Calculated properties

Ba4As2Se (Pnma, #62) by r2SCAN → mass per unit volume 4.79 g/cm³, decomposition energy (negative if stable) 65 meV/atom, cohesive energy 3.95 eV/atom
MgIn4SnTe4I3Br (P3m1, #156), H_i by r²SCAN+rVV10, against HSE06's band edges → defect donor level below the conduction band edge 1.10 eV, acceptor transition level relative to the valence band maximum 0.49 eV, deepest defect energy level (above the VBM or below the CBM, whichever is closer) 0.49 eV, formation energy of interstitial H⁺ with the Fermi level at the valence band maximum (H2 gas reference) 1.13 eV
RbGaC9Te2 (Fmmm, #69) by r2SCAN → magnetic moment per atom 0.00 μB/atom
K3YH6 (P21/c, #14) by an estimate of Ce³⁺'s light (PBEsol ΔSCF and a learned potential's force constants, scaled to measurement) → est. Ce(III) 5d-to-4f transition energy in emission 2.04 eV
ScHf2Ti6N9 (R-3m, #166) by r2SCAN → K_0 280 GPa
Ba2Mg14Pt8Cu21 (R3m, #160) by r2SCAN → K_0 76 GPa
LuSI (Pmmn, #59), (001) slab by r2SCAN → E_surf 0.02 J/m2
Cu5Pb2Sn4 (P-3m1, #164) by r²SCAN+rVV10 → magnetic moment per atom 0.00 μB/atom
Sc4Zr9S24 (C2/m, #12), (021) slab by r²SCAN+rVV10 → E_surf 0.56 J/m2
PdAlO4 (I41md, #109), (100) slab by r2SCAN → work function φ 7.29 eV
Li6Ba8Ca2NF23 (I4/mmm, #139) by r2SCAN → theoretical VBM–CBM gap 2.56 eV
Ba2IrO4 (C2/c, #15), (11-1) slab by r2SCAN → E_surf 0.76 J/m2